formula  space group  case  method  calculated band gap [eV]  experiment
RbBe2BO3F2  R32  biaxially strained by -2.4% in the (0001) plane  PBE0@PBE  8.52  unstrained RbBe2BO3F2 (R32): optical gap = 8.18 eV (UV absorption edge)
rutile NiF2  -  -  PBE+U  4.76  band gap = 9.0 eV
InHgAsS3  Cc  +1.5% biaxial strain in the (001) plane, other dimensions held  HSE06@PBE  1.60  -
TlYS2  R-3m  using the TlBiS2 cell parameters  r²SCAN  1.87  -
zincblende CdTe  F-43m  using the HgTe cell parameters  GGA-PBEsol  0.53  unstrained CdTe (zincblende, F-43m): band gap = 1.56 eV (300 K)
GeZr2O6  Immm  -  PBE0@PBE  2.88  -
GeSi7  R3m  -  AM05  0.47  -
Ta3NbO10  Pm  pressure: 10 GPa  GGA-PBEsol  2.08  -
Pb3TeO6  P2_1/m  -  r²SCAN+rVV10  1.42  -
Cd2SeTe  R3m  -  HSE06@PBE  0.84  -
Zn2GeSiN4  P2_1  under +6.75% shear between [001] and [010]  GGA-PBE  2.69  -
Na2BiSbO4  P1  -  LAK  1.71  -
InGaAl2N4  Pm  +1.5% axial strain in the [100] direction  HSE06@PBE  2.74  -
GeSiO4  P2_1  -  TPSS  4.05  -
Ce2SrPbO6  R3  biaxially strained by -2% in the (11-20) plane  GGA-PBEsol  1.91  -
rocksalt NaF  -  -  GW (G₀W₀@LDA)  10.67  band gap = 11.5 eV
Hg6SeS2Te3  P31m  -  HSE  0.00  -
InAlSb2  P3m1  -  r²SCAN  0.93  -
SnGe2N4  Imma  -0.75% biaxial strain in the (001) plane  DFT-LDA  0.68  -
Sn2GeSi3N8  C2  biaxially strained by +0.8% in the (001) plane  GGA-PBE  1.62  -
Mo2SeTe3  P3m1  +1.6% axial strain in the [0001] direction  GW (G₀W₀@PBEsol)  1.02  -
t-HfO2  -  -  HSE06@PBE  6.36  HfO2 (monoclinic, P21/c): band gap = 6.0 eV (approximate)
rocksalt SrTe  -  -  GW (G₀W₀@LDA)  2.87  smallest direct gap = 3.6 eV (optical spectroscopy)
W2MoSe6  -  sheet  GFN1-xTB (tight binding)  1.74  -